According to G₀W₀@r²SCAN (with r²SCAN's spin-orbit coupling added), orthorhombic SnMgNa<sub>5</sub>Sb (Pmmn, No. 59) has a computed least direct gap by G0W0 with spin-orbit coupling of 0.80 eV and a computed excess of the least direct gap over the band gap by G0W0 with spin-orbit coupling of 0.00 eV.
According to PBEsol, tetragonal Ga<sub>7</sub>Sr (P4/mmm, No. 123) has a logarithmic mean energy of the phonons that couple of 10.6 meV, a London penetration depth without defects of 40 nm, a coherence length without defects of 2400 nm and a product of λ and the phonons' mean square energy of 90 meV².
At the r2SCAN level, LaAcO2Te (I4mm) shows a net moment of 0.00 μB/atom.
According to HSE06, Li3Sb (Fm-3m) has a computed least direct gap of 3.13 eV, a density of 3.42 g/cm³ and an energy above competing phases of -82 meV/atom. In the lab, Li3Sb (Fm-3m) shows a density of 3.29 g/cm³ (β). In the lab, Li3Sb (Fm-3m) shows a smallest direct gap of 3.1 eV (film, optical).
At the a learned potential, on a structure that the potential relaxed and DFT didn't level, hexagonal Al<sub>3</sub>Be<sub>2</sub>Ca (P6/mmm, No. 191) shows a volume by a learned potential, on a structure that it relaxed and DFT didn't of 16.34 Å³ per atom, a formation energy by a learned potential, on a structure that it relaxed and DFT didn't of -0.030 eV per atom and an energy above rivals by a learned potential, on a structure that it relaxed and DFT didn't of 139 meV per atom.
At the r2SCAN level, trigonal Cd<sub>2</sub>CaSb<sub>2</sub> (P-3m1, No. 164) shows a volume of 28.9 Å³/atom. Experimentally, it has a volume of 28.44 Å³/atom (diffraction).
At the the Bethe-Salpeter equation (on r²SCAN's bands) level, Cs2TlBiF6 (R-3) shows a binding energy of the lowest singlet exciton by the Bethe-Salpeter equation of 0.576 eV, a height of the first bright exciton above the lowest singlet of 0.000 meV, a total oscillator strength of the first bright exciton of 0.96 per nm³ and a best-polarised oscillator strength of the first bright exciton of 2.9 per nm³.
At the r2SCAN level, rhombohedral Ti<sub>2</sub>MgO<sub>3</sub> (R-3m, No. 166) shows a density of 4.94 g/cm³, an energy above competing phases of 77 meV/atom and a cohesive energy of 6.05 eV/atom.
At the r2SCAN level, tetragonal Y<sub>2</sub>O<sub>2</sub>Se (I4/mmm, No. 139) shows a net moment of 0.00 μB/atom.
At the r2SCAN level, Na2HoIn3 (P-3m1) (remark: 4f moments left out) shows a net moment of 0.00 μB/atom.
At the PBEsol with the coupling to phonons level, CaMg2Au (Cmcm) shows a Sommerfeld coefficient γ of 5.75 mJ/(mol K²).
At the r2SCAN level, trigonal Mo<sub>2</sub>AlKO<sub>8</sub> (P-3m1, No. 164) (remark: without LO-TO splitting) shows a top optical phonon of 1016 cm-1. Measurements on it find a highest zone-centre phonon of 1003 cm⁻¹ (powder, 295 K, Raman spectroscopy).
At the r2SCAN level, orthorhombic CrMgO<sub>4</sub> (Cmcm, No. 63) shows a net moment of 0.00 μB/atom.
At the PBEsol with the coupling to phonons level, TaSiP (P4/nmm) shows a Sommerfeld coefficient γ of 1.94 mJ/(mol K²).
At the r²SCAN+rVV10 level, tetragonal Bi<sub>2</sub>Pt<sub>3</sub>Rb (I4/mmm, No. 139) shows an energy of formation of 0.01 eV/atom.
At the HSE06 level, AgP2 (P21/c) shows a computed least direct gap of 1.39 eV, a density of 4.75 g/cm³ and an energy above competing phases of 19 meV/atom. In experiments on it, the density is 5.01 g/cm³.
At the r²SCAN+rVV10 level, PbI2 (I41/amd) shows an energy of formation of -0.68 eV/atom. When PbI2 (P-3m1) is measured, the formation enthalpy is -41.8 kcal/mol (298 K).
According to PBEsol, hexagonal ZnRhCaH (P-6m2, No. 187) has a density of 5.79 g/cm³ and a states at Fermi level of 0.28 per eV per atom.
At the PBEsol level, trigonal Sn<sub>2</sub>Cu<sub>2</sub>YLu (P3m1, No. 156) shows a phonon-limited resistivity at 300 K along the best direction of 14.99 μΩ cm, a ratio of the highest to the lowest resistivity by direction of 3.05, a phonon-limited resistivity at 77 K by Ziman's formula of 3.34 μΩ cm, a rise of the phonon-limited resistivity with temperature at 300 K of 0.35 % per K, a Drude lifetime of the electrons at 300 K of 45.4 fs and a plasma energy in PBEsol of 2.36 eV.
According to r2SCAN, tetragonal Cu<sub>3</sub>Sb (I4/mmm, No. 139) has a density of 8.08 g/cm³, a cohesive energy of 3.46 eV/atom and a states at Fermi level of 0.366 per eV per atom.
At the r2SCAN level, rhombohedral Pa<sub>3</sub>ScN<sub>6</sub> (R-3, No. 148) shows an electronic permittivity of 9.03, a lowest optical vibration of 71 cm⁻¹, a highest vibration at Γ, with the longitudinal shift of 670 cm⁻¹, a largest principal refractive index of 3.05 and a largest principal Born charge of Sc of 5.00 e.
At the r²SCAN+rVV10 level, tetragonal CrS<sub>2</sub> (P4<sub>2</sub>/mnm, No. 136) shows a largest atomic moment of 2.39 μB, a magnetisation of 0.44 T, a size of the spin polarisation at Fermi level of 82 % and a lead of parallel spins over the best other order of 83 meV per magnetic atom.
At the HSE06 level, trigonal CrO<sub>3</sub> (P3<sub>1</sub>21, No. 152) shows a computed least direct gap of 3.34 eV. When CrO3 (Ama2) is measured, the optical gap is 2.0 eV.
At the r2SCAN level, tetragonal NiHf<sub>2</sub>H<sub>2</sub> (I4/mmm, No. 139) shows a density of 11.96 g/cm³, an energy above competing phases of 58 meV/atom, a cohesive energy of 4.87 eV/atom and a states at Fermi level of 0.67 per eV per atom.